Calculated properties

We ran HSE06 on ZnGeF6 (R-3, #148) and found that its calculated energy band gap is 7.27 eV. We ran r2SCAN on CoTh2C (Cmcm, #63) and found that its calculated energy band gap is 0.00 eV. As measured, Ca3CoMnO6 (R-3c) has a band gap of 1.73 eV (film, UV-visible absorption). When Ca3CoMnO6 (R-3c) is calculated with HSE06, the calculated energy band gap is 3.70 eV. When Lu2CaS4 (Pnma, #62) (start: r²SCAN) is calculated with GW (G0W0 from r²SCAN), the calculated energy band gap is 3.09 eV.